Task: estimate the PET-OMat-S (machine-learned potential) result for Ti$_3$Te$_4$ in C2/m (biaxial ε$_∥$ = +1%, (001) plane).
Answer: volume per atom 24.8 A^3/atom

Q: What does SevenNet-l3i5 (machine-learned potential) give for monoclinic ZrO2 in P21/c?
A: The volume per atom is 12.2 A^3/atom.
When it is measured, the volume is 11.88 Å³/atom (diffraction).

Q: What does DFT (PBEsol) give for NbMoN$_2$ in Imm2 (biaxial ε$_∥$ = +1.5%, (001) plane)?
A: The volume per atom is 10.5 A^3/atom.

Q: What does DFT (PBE) give for Al$_8$C$_3$Si$_3$ in Cm (biaxial ε$_∥$ = +1%, (001) plane)?
A: The volume per atom is 16.2 A^3/atom.

Q: What does MACE-MPA-0 (machine-learned potential) give for MnP-type iron monoarsenide (biaxial ε$_∥$ = +1.2%, (010) plane)?
A: The volume per atom is 13.3 A^3/atom.
As measured, unstrained FeAs (Pnma) has a volume of 13.81 Å³/atom (diffraction).

Q: What does DFT (PBEsol) give for V$_5$CN$_4$ in R-3m (external pressure of 9 GPa)?
A: The volume per atom is 8.3 A^3/atom.

Task: estimate the DFT (PBE) result for Pb2SeTe in R-3m.
Answer: volume per atom 32.4 A^3/atom

Task: estimate the DFT (r2SCAN) result for Co$_2$Pt$_3$Si$_{10}$ in I4/mmm (biaxial ε$_∥$ = +1.2%, (001) plane).
Answer: volume per atom 14.6 A^3/atom